How well do first-principles methods describe C11H14O3 (P1)?

Volume: calculated: r²SCAN+rVV10 8.12 Å³/atom | experiment: 8.74 Å³/atom (293 K, diffraction)